DFT results

Compound, Space group, Method, Theoretical SOC-corrected band gap [eV], measured
rhombohedral Bi2Te3, "R-3m, No. 166", HSE06, 0.27, "Bi2Te3 (rhombohedral tetradymite, R-3m): band gap = 0.17 eV"